Calculated properties

tetragonal Cs2MnF4 (cesium tetrafluoromanganate(II)) (#139) was studied in HSE06 hybrid DFT (remark: doubtful: it includes the strain energy of another functional's geometry), where its heat of formation equals -2.89 eV atom⁻¹.
Within PBEsol+DMFT, trigonal NbHf3C2Si2 (#156) is found to have a maximum long-time d-shell magnetic moment in the paramagnetic phase of 0.133 μB, a maximum instantaneous local moment of a d shell of 1.696 μB and a QP mass enhancement of 1.032.
Within DFT (PBEsol), tetragonal Ga3Co2Fe (#123) (ε_biax = +1% in the (001) plane) is found to have an out-of-plane strain normal to (001) of -0.997 %.
Within rSCAN, L12 SnPd3 (#221) is found to have a V/N of 16.1 Å³/atom. Experiment gives SnPd3 (Pm-3m) a volume of 15.61 Å³/atom (diffraction).
tetragonal Al2MgGeN4 (#121) was studied in DFT (PBEsol), where its V/N equals 11.2 Å³/atom.
Within PBEsol0, CdMoF6 (R-3) (+0.8% biaxial strain in the (0001) plane) is found to have a total magnetic moment per atom of 0.25 μ_B/atom.
triclinic C8H6F3NO (#2) (at 4.5 GPa) was studied in r2SCAN+D3(BJ) (remark: without LO-TO splitting), where its highest optical phonon frequency at Γ equals 3458 cm^-1.
monoclinic Ge5Se3Te2 (#12) (at 1.5 GPa) was studied in GW (G0W0@r2SCAN) (remark: doubtful: the gap is so narrow that the bands may be crossed or inverted), where its calculated VBM–CBM gap equals 0.13 eV.
trigonal ZnMg5Se5Te (#143) was studied in r2SCAN meta-GGA, where its average electron effective mass equals 0.21 m₀.
Ca3Cu2O4Cl2 (I4/mmm) (-1% biaxial strain in the (100) plane) was studied in rev-vdW-DF2, where its calculated VBM–CBM gap equals 0.00 eV. In experiments on unstrained Ca3Cu2O4Cl2 (I4/mmm), the band gap is 1.4 eV (single crystal, 77 K, scanning tunnelling spectroscopy).
rhombohedral Ga4B3Sb7 (#146) was studied in DFT-LDA (remark: doubtful: it includes the strain energy of another functional's geometry), where its heat of formation equals 0.17 eV atom⁻¹.
Within HSE06 hybrid DFT, triclinic Zn3Mg2S2O3 (#1) is found to have an average electron effective mass of 0.25 m₀.
orthorhombic Sn (elemental tin) (#63) (ε_biax = -3% in the (001) plane) was studied in DFT (PBEsol), where its DOS within ~0.4 eV of EF equals 0.118 states/eV per atom, its elastic strain energy equals 17.47 meV atom⁻¹ and its mean biaxial stress (tension positive) equals -2.535 GPa.
orthorhombic Ni2Mn (#71) was studied in SevenNet-l3i5 (machine-learned potential) (remark: not the ground state), where its G_Hill equals 63.10 GPa, its Hill-averaged Young's modulus equals 161.6 GPa, its ν (Hill average) equals 0.281, its longitudinal sound velocity vl (polycrystalline) equals 4.908 km s⁻¹, its vt (polycrystal) equals 2.711 km s⁻¹ and its Debye temperature derived from elastic moduli equals 403.0 K.
Within PET-OMat-S (machine-learned potential), rhombohedral BiTlNaCs (#160) is found to have a V/N of 44.1 Å³/atom.
hexagonal CrGe2 (#180) was studied in PET-OMat-S (machine-learned potential), where its bulk modulus equals 170 GPa.
Within sX-LDA, NdBi2O4Cl (P4/mmm) is found to have a maximum local spin moment of 2.680 μB.
Within DFT (PBEsol), trigonal Pt7Au2 (#162) is found to have a lowest zone-center optical phonon frequency (negative if imaginary) of 65.54 cm^-1.
tetragonal InPt6Ni (#123) (ε_biax = +2% in the (100) plane) was studied in DFT (PBEsol), where its DOS within ~0.2 eV of EF equals 1.283 states/eV per atom, its elastic strain energy equals 8.220 meV atom⁻¹ and its mean biaxial stress (tension positive) equals 4.072 GPa.
tetragonal ZnCa4O5 (#79) (ε_biax = +1.5% in the (001) plane) was studied in N12-SX, where its calculated lowest direct bandgap equals 4.809 eV.
Within DFT (PBEsol), tetragonal IrNb (#123) (uniaxially strained by -2% along [001]) is found to have a DOS within ~0.2 eV of EF of 0.780 states/eV per atom, a mean Fermi speed of 6.282 10⁵ m/s and a uniaxial stress σ (positive in tension) of -7.202 GPa.
hexagonal Ba3Sb2P (#189) was studied in HSE06 hybrid DFT, where its calculated VBM–CBM gap equals 0.81 eV.
C20H14N4 (P-1) (at 6 GPa) was studied in rVV10, where its hole effective mass (harmonic mean over directions) equals 1.353 m₀.
Cu3CS4 (I-42m) was studied in r2SCAN meta-GGA (remark: doubtful: the average over energy may be far from the value at the Fermi level itself, and can even change the other way), where its DOS within ~0.2 eV of EF equals 0.627 states/eV per atom.
Ta2W3Ti2 (R-3m) (on the lattice of Ta2W3Mo2) was studied in SCAN+rVV10, where its DOS within ~0.2 eV of EF equals 1.156 states/eV per atom.
Within DFT (PBEsol), orthorhombic AlFeSi2 (#63) (uniaxially strained by +4.5% along [001]) is found to have a V/N of 13.2 Å³/atom.
triclinic Tl4Ag4S6TeSe (#1) was studied in DFT (PBEsol), where its distance from selenium to the furthest atom in its first coordination sphere equals 2.675 Å.
trigonal Mg3Cd3S2Se4 (#156) was studied in PET-OMAD-S (machine-learned potential), where its V/N equals 25.9 Å³/atom.
Within rMS-RPBEl, tetragonal AgPd3Nb2 (#99) is found to have a DOS within ~0.2 eV of EF of 0.639 states/eV per atom.
Within r2SCAN meta-GGA, orthorhombic AlGa4As3Sb2 (#44) (at 1 GPa) is found to have a hole effective mass (harmonic mean over directions) of 0.122 m₀.
trigonal Cr2InAlO8 (#164) (at the lattice parameters of ScInCr2O8) was studied in r2SCAN meta-GGA, where its elastic stiffness constant C33 equals 17.42 GPa, its elastic stiffness constant C44 equals 9.17 GPa and its ν (Hill average) equals 0.197.
monoclinic C6H4N2O (#14) was studied in PBEsol+D3(BJ), where its calculated VBM–CBM gap equals 2.49 eV.